{"compound": "CuCo2AlO4", "space_group": "C2/m, #12", "method": "PET-OMat-S (machine-learned potential)", "volume [Å³/atom]": 10.1}
{"compound": "ordered Cs0.5Li0.5TaO3", "space_group": "Fm-3m, #225", "method": "MACE-MPA-0 (machine-learned potential)", "volume [Å³/atom]": 13.4}
{"compound": "Mg2SSe", "space_group": "P-4m2", "system": "-0.5% uniaxial strain along [110]", "method": "GGA-PBEsol", "volume [Å³/atom]": 24.3}
{"compound": "CuRuSeTe", "space_group": "R3m", "method": "GGA-PBEsol", "volume [Å³/atom]": 18.0}
{"compound": "rutile CrO2", "space_group": "P42/mnm", "system": "+1% uniaxial strain along [001]", "method": "GGA-PBEsol", "volume [Å³/atom]": 9.3, "experiment": "unstrained CrO2 (P42/mnm): volume = 9.50 Å³/atom (diffraction)"}
{"compound": "TiNiSi2", "space_group": "P4/mmm, #123", "method": "PET-MAD-S 1.6 (machine-learned potential)", "volume [Å³/atom]": 12.5}
{"compound": "YReRh2Si2", "space_group": "Cmmm, #65", "method": "PET-OMat-S (machine-learned potential)", "volume [Å³/atom]": 16.5}
{"compound": "BaIn2Al2", "space_group": "Imm2, #44", "method": "PET-OMat-S (machine-learned potential)", "volume [Å³/atom]": 27.3}